DFT results

In5N2As2Sb [R3m], +1% uniaxial strain along [0001] by PET-MAD-S 1.6 (machine-learned potential) => average volume per atom 23.9 Å^3/atom
tetragonal Ca3Cl2Cu2O4 [I4/mmm, #139], -2% biaxial strain in the (100) plane by PET-OMat-S (machine-learned potential) => average volume per atom 14.5 Å^3/atom
KGaGeO4 [I-4], I-4 order with 33% unlike pairs by MACE-MPA-0 (machine-learned potential) => average volume per atom 17.2 Å^3/atom
tetragonal BCu3S4 [I-42m, #121] by PET-OMat-S (machine-learned potential) => average volume per atom 15.9 Å^3/atom
trigonal Al2N2NbV3 [P3m1, #156] by r2SCAN meta-GGA => average volume per atom 12.1 Å^3/atom
orthorhombic C2N2S [Cmce, #64] by r²SCAN+rVV10 => average volume per atom 19.2 Å^3/atom [experiment: C2N2S (Pbca): volume 18.88 Å³/atom (diffraction)]
orthorhombic InLuSr2Te4 [Cmmm, #65], P2/m order with 62% unlike pairs by DFT (PBEsol) => average volume per atom 34.0 Å^3/atom
cubic NZn4 [Pm-3m, #221] by MS-PBEl => average volume per atom 14.3 Å^3/atom
TaCo2 [Fd-3m], at 12 GPa by r2SCAN meta-GGA (remark: doubtful) => average volume per atom 12.3 Å^3/atom [experiment: TaCo2 (Fd-3m) at ambient pressure: volume 12.59 Å³/atom (diffraction)]
SrCa3Po4 [Pm-3m] by r2SCAN meta-GGA => average volume per atom 36.4 Å^3/atom
tetragonal Fe8S4Se3Te [I4mm, #107], +1.2% uniaxial strain along [100] by r²SCAN+D3(BJ) => average volume per atom 17.4 Å^3/atom
triclinic C4H5N3O2 [P1, #1] by optPBE-vdW => average volume per atom 9.7 Å^3/atom [experiment: volume 9.69 Å³/atom (105 K, diffraction)]